First-principles data

Au2PbHfO4 (gold lead hafnium oxide) (P-3m1)
functional: MACE-MPA-0 (machine-learned potential)
average volume per atom: 16.1 Å^3/atom

SnGeSi6O16 (C2), +2% biaxial strain in the (010) plane
functional: rigid-ion Morse (force field)
elastic strain energy: 0.908 meV/atom
mean in-plane stress (negative in compression): 0.453 GPa

α-quartz-type AlO4P, +1.6% biaxial strain parallel to (0001)
functional: PBE0@PBE
calculated energy gap: 8.30 eV
observed: unstrained AlO4P (phase not stated): optical gap = 8.1 eV

Li2AuAlN2 (Pmn21)
functional: revPBE
average volume per atom: 12.4 Å^3/atom

CrB-type SiZr
functional: MACE-MPA-0 (machine-learned potential)
average volume per atom: 17.6 Å^3/atom
observed: volume = 17.49 Å³/atom (diffraction)

CaLa2S4 (calcium lanthanum sulfide) (I-42d)
functional: HSE06@PBE
calculated energy gap: 3.11 eV
observed: CaLa2S4 (Th3P4 type, I-43d): band gap = 2.7 eV (powder)

BrSSb (Pnma), +1.2% biaxial strain parallel to (100)
functional: LDA
remark: doubtful: the k-points may have missed a band edge, or a crossing of bands
effective mass of electrons: 0.34 m0

ordered InP0.2Sb0.8 (R3m), ε = -2.25% along [0001], all other strain components zero
functional: PBE
remark: doubtful
DOS within ~0.2 eV of EF: 0.047 states/eV per atom